Computed values

| Compound | Symmetry | Case | Method | Calculated Eg (direct) [eV] | experimental value |
|---|---|---|---|---|---|
| In₂GaSb₃S₉ | - | sheet | LDA | 1.246 | - |
| ordered Sc₀.₂₅Ga₀.₂₅Al₀.₅N | P-42m | +1.6% biaxial strain in the (001) plane | GW (G0W0@PBE) | 4.466 | - |
| Tl3AsSe2S | Cm | +1.6% uniaxial strain along [001], other dimensions held | PBE | 1.037 | - |
| ordered CdSe₀.₇₅Te₀.₂₅ | P3m1 | +1.2% biaxial strain in the (0001) plane | HSE06 | 0.960 | - |
| ordered Mg₀.₅Zn₀.₅O | P3m1 | +0.5% biaxial strain in the (0001) plane | PBE | 1.562 | Mg0.5Zn0.5O (alloy, P63mc): band gap = 4.5 eV (film) |
| Ba2Bi2Se5 | P-3m1 | - | LDA | 0.426 | - |
| Al2InGaO6 | R3 | on the lattice of Sc2InGaO6 | r2SCAN | 2.761 | - |
| spinel MgRh₂O₄ | - | - | HSE06@PBE | 2.989 | - |
| MgTe | F-43m | - | HSE06 | 3.101 | band gap = 3.67 eV (2 K) |
| cubic HfO₂ | Fm-3m | - | HSE06 | 5.463 | HfO2 (phase not stated): smallest direct gap = 5.9 eV |
| ordered Hg₀.₅Zn₀.₅S | R3m | +2% biaxial strain in the (0001) plane | HSE06@PBE | 1.259 | - |
| Cd2InVO6 | C2/m | +2% uniaxial strain along [001] | mBJ | 2.286 | - |
| ordered SrZr₀.₅Ti₀.₅O₃ | Fm-3m | +2% biaxial strain in the (111) plane, other dimensions held | revPBE | 2.260 | - |
| Cu₃NbSe₂S₂ | Cmm2 | +1% biaxial strain in the (001) plane | GW (G0W0@PBE) | 2.755 | - |
| Tl₂TeCl₆ | Fm-3m | +2% uniaxial strain along [001] | PBE0@PBE | 4.015 | - |
| ordered Mg₀.₂₅Cd₀.₁₂₅Zn₀.₆₂₅O | Cm | +1% biaxial strain in the (001) plane | HSE06@PBE | 2.489 | - |
| ordered In₀.₂₅Ga₀.₇₅Se | P3m1 | - | HSE06+D3(BJ) | 1.380 | - |
| Cu2GaAlO4 | P-3m1 | +3% biaxial strain in the (0001) plane, other dimensions held | PBEsol | 1.717 | - |
| GeS2 | I-42d | - | PBE | 2.586 | - |
| SnPtS2Se2 | - | sheet | rev-vdW-DF2 | 1.370 | - |
| Be₃ZnSe₄ | P3m1 | - | PBEsol | 2.698 | - |
| NaInBr₄ | P3m1 | - | r²SCAN+D4 | 0.246 | - |
| Rb₂NiTe₂ | Immm | - | PBE0 | 2.833 | - |
| PtS2 | - | sheet | LDA | 1.904 | - |